First-principles data

Formula; Symmetry; System; experiment; Theory; Remark; Highest zone-center phonon frequency [cm⁻¹]
rock salt RbF; Fm-3m, #225; [110] axis strained uniaxially by +2%; unstrained RbF (Fm-3m): highest zone-centre phonon = 156 cm⁻¹ (far-infrared reflection); DFT (PBEsol); without LO-TO splitting; 151
Au2NiSn; P4/mmm; -; -; MACE-MPA-0 (machine-learned potential); without LO-TO splitting; 173
Ir5NiSi6; C2/m, #12; -; -; MACE-MPA-0 (machine-learned potential); without LO-TO splitting; 374
BaTa4O6; P4/mmm, #123; -; -; DFT (PBEsol); without LO-TO splitting; 595